DFT results

Nb2CN [P3m1], (11-20) surface, 7.7 Å film
functional: HISS
calculated bandgap: 0.00 eV

BaSrHfNbO6 [F-43m], F substituting for O, 1 in 24
functional: HSE06
remark: doubtful: it includes the strain energy of another functional's geometry
substitution energy: 1.15 eV

Sr2Pt3ZnGe4 [P-4m2]
functional: optB88-vdW
DOS near EF (about ±0.4 eV): 0.435 states/eV per atom

Cl4MgTl2 [C2/m], (110) slab, 10.8 Å film
functional: MS0
ionization potential (IP): 6.36 eV

ordered Cd0.125Hg0.875S0.5Se0.5 [Pm], neutral V_Hg (site 3 of 7), 32-atom cell, from the pure elements
functional: r2SCAN+D4
remark: doubtful: it includes the strain energy of another functional's geometry
formation energy E_f: 2.43 eV

Bi3Pd12Pt [P4/mmm]
functional: PBEsol
DOS near EF (about ±0.4 eV): 0.783 states/eV per atom

IrZn8 [I4/mmm]
functional: HSE06
calculated bandgap: 0.00 eV

ordered Cd0.8Hg0.2Se0.2Te0.8 [Imm2], (010) slab, 11.4 Å film
functional: Stillinger-Weber (force field)
surface formation energy: 0.60 J m-2

Mg4Co3RhSi2 [Amm2]
functional: OFR2
remark: doubtful: it includes the strain energy of another functional's geometry
E_form: -0.30 eV atom⁻¹

HfPtSi [Pnma]
functional: r²SCAN
unit-cell edge length a: 6.565 Å
cell parameter along the b axis: 3.887 Å
lattice constant c: 7.524 Å
expt.: a = 6.549, b = 3.883, c = 7.506 Å (diffraction, on the paper's own axes)

HfGeO4 (hafnium germanate) [I41/amd], neutral V_O, 36-atom cell, from the pure elements
functional: HSE06
formation energy E_f: 3.84 eV

ordered Ta0.5Nb0.5Co2 [P-6m2], neutral V_Nb, 36-atom cell, from the pure elements
functional: r2SCAN+rVV10
formation energy E_f: 2.40 eV

Al3Cu2 [P-3m1], Co_Cu, 1 in 12
functional: LDA
remark: doubtful: it includes the strain energy of another functional's geometry
substitution energy: -1.72 eV

AgCo2 [P-3m1], (10-10) slab, 4.5 Å film
functional: r²SCAN
nearest-neighbor distance averaged over all atoms: 2.443 Å
film thickness t from the outermost nuclear positions: 2.934 Å
shortest interatomic distance: 2.336 Å

ordered Cs1.5K0.5AuP [Pm]
functional: r2SCAN0
calculated largest Eg near the Fermi energy: 2.155 eV
calculated gap between the highest occupied and lowest unoccupied levels: 2.155 eV

FePd6Zn5 [C2/m], (100) surface, 19.6 Å film
functional: HISS
remark: doubtful: it includes the strain energy of another functional's geometry
surface formation energy: 1.32 J m-2

MnP-type nickel monosilicide, (001) slab, 11.0 Å film
functional: LDA
DOS near EF (about ±0.2 eV): 0.375 states/eV per atom

alpha-UO3 [P-3m1], (10-10) surface, 16.3 Å film
functional: HSE06
electron affinity χ: 5.30 eV

H6KRhSr [F-43m], (110) slab, 8.1 Å film
functional: HSE06
electron affinity χ: 1.61 eV

N7Sc4Y3 [I4mm]
functional: PBEsol
second-order elastic constant C33: 379.2 GPa
second-order elastic constant C44: 141.6 GPa
νH: 0.198

MoNi5 [Cmmm]
functional: EAM (force field)
incompressibility: 162 GPa

Ca2CdO3, (001) film, about 10 Å thick ({110} on the underlying cubic axes), with Sr for the outermost Ca
functional: r²SCAN
calculated bandgap: 1.58 eV

Ni2P2Zr [I4/mmm], Sc_Zr, 1 in 5
functional: r²SCAN
unit-cell edge length a: 3.706 Å
lattice constant c: 9.371 Å
average of the 16 shortest interatomic distances from the doping site: 2.914 Å
lattice volume change on a per-atom basis: 0.058 %

Sc2Pt3Sn [P-3m1], (10-10) surface, 11.9 Å film
functional: r²SCAN
E_vac − EF: 4.03 eV